Calculated properties

## trigonal SbAlPAs (P3m1, #156)
HSE06 hybrid DFT results
calculated E_gap: 0.42 eV

## tetragonal niobium monophosphide (I41md, #109), at 7.5 GPa
DFT (PBEsol) results
calculated E_gap: 0.00 eV
measured: NbP (non-centrosymmetric tetragonal, I41md) at ambient pressure: band gap = 0 eV (metallic, no gap)

## monoclinic ordered Sn0.5Ge0.5Sb2Te4 (Cm, #8)
revTPSS results
calculated E_gap: 0.00 eV

## monoclinic Al5NP3As (Cm, #8)
DFT (PBE) results
calculated E_gap: 0.31 eV

## trigonal Ga2B2N3P (P3m1, #156), on the lattice of Al2B2N3P
MS2 results
calculated E_gap: 0.00 eV

## monoclinic ordered In0.6Al0.4As0.8Sb0.2 (Cm, #8)
DFT (PBEsol) results
calculated E_gap: 0.25 eV

## trigonal barium magnesium niobium oxide (P-3m1, #164)
r2SCAN meta-GGA results
calculated E_gap: 3.28 eV

## rhombohedral ordered CdGe0.5Si0.5O3 (R3, #146)
DFT (PBEsol) results
calculated E_gap: 2.00 eV